When Mg<sub>2</sub>CaSb<sub>2</sub> in P-3m1, trigonal is calculated with DFT (LDA), the atomic volume is 27 A^3/atom. Experimentally, it has a volume of 28.51 Å³/atom (diffraction). When BaPdZn2Al in Imm2 (at 2 GPa) is calculated with BEEF-vdW, the atomic volume is 22 A^3/atom. When AuNaRb<sub>3</sub>ICl<sub>2</sub> in Pm, monoclinic is calculated with DFT-r2SCAN, the atomic volume is 37 A^3/atom. When InPd<sub>2</sub>Zn in P4/mmm, tetragonal is calculated with DFT (LDA), the atomic volume is 15 A^3/atom. When Pt2Cu in C2/c is calculated with DFT-r2SCAN, the atomic volume is 14 A^3/atom. We ran AM05 on L11 PtPd in R-3m and found that its atomic volume is 15 A^3/atom. When ZnSiPSb in I2<sub>1</sub>2<sub>1</sub>2<sub>1</sub>, orthorhombic is calculated with PET-OMat-S+D3(BJ) (machine-learned potential), the atomic volume is 23 A^3/atom. When Zn<sub>2</sub>AuMgSe<sub>4</sub> in I-42m, tetragonal (under biaxial strain of +2.4% in the (001) plane) is calculated with HISS, the atomic volume is 25 A^3/atom. We ran DFT-PBEsol on VNbFeO<sub>6</sub> in P1, triclinic and found that its atomic volume is 12 A^3/atom. When Zn<sub>3</sub>MgS<sub>2</sub>Te<sub>2</sub> in C2, monoclinic (under uniaxial strain of +0.8% in the [100] direction) is calculated with PET-OMat-S (machine-learned potential), the atomic volume is 25 A^3/atom. When Al<sub>3</sub>In<sub>3</sub>PN<sub>5</sub> in P3m1, trigonal is calculated with MACE-MPA-0 (machine-learned potential), the atomic volume is 14 A^3/atom. We ran DFT-r2SCAN on ordered Si<sub>2.5</sub>Ge<sub>1.5</sub>C in Cm, monoclinic and found that its atomic volume is 16 A^3/atom. When RuBa<sub>2</sub> in P6<sub>3</sub>mc, hexagonal is calculated with PET-OMat-S (machine-learned potential) (remark: doubtful: it relaxed to a cell whose proportions differ from the given one's by over 8%), the atomic volume is 41 A^3/atom. When Pd<sub>2</sub>Nb in Fmmm, orthorhombic is calculated with DFT-HSE06, the atomic volume is 16 A^3/atom. When Sn3Pb6Si in R3m is calculated with DFT-r2SCAN, the atomic volume is 38 A^3/atom. When lead tetrachloride (PbCl<sub>4</sub>) in C2/c, monoclinic (pressure: 3 GPa) is calculated with MACE-MPA-0+D3(BJ) (machine-learned potential), the atomic volume is 26 A^3/atom. Experimentally, PbCl4 (C2/c) at ambient pressure has a volume of 30.40 Å³/atom (150 K, diffraction). When AgLa<sub>2</sub>F<sub>8</sub> in C2/m, monoclinic is calculated with optB88-vdW, the atomic volume is 16 A^3/atom. We ran DFT-PBEsol on InTi<sub>2</sub>Si in P4/mmm, tetragonal and found that its atomic volume is 16 A^3/atom. When cesium orthoborate (Cs<sub>3</sub>BO<sub>3</sub>) in P6<sub>3</sub>/m, hexagonal is calculated with DFT-PBEsol, the atomic volume is 29 A^3/atom. We ran SevenNet-l3i5 (machine-learned potential) on AgZrPO5 in C2/c and found that its atomic volume is 14 A^3/atom. We ran DFT-HSE06 on MgHgSe2 in P-4m2 and found that its atomic volume is 28 A^3/atom. We ran CHGNet 0.3.0 (machine-learned potential) on Si3C in Imm2 (-4.5% biaxial strain in the (001) plane) and found that its atomic volume is 14 A^3/atom. When CGeSi<sub>4</sub> in P3m1, trigonal is calculated with DFT-PBEsol, the atomic volume is 17 A^3/atom. We ran DFT-HSE06 on TiIrCoAl in F-43m (at 16 GPa) and found that its atomic volume is 13 A^3/atom.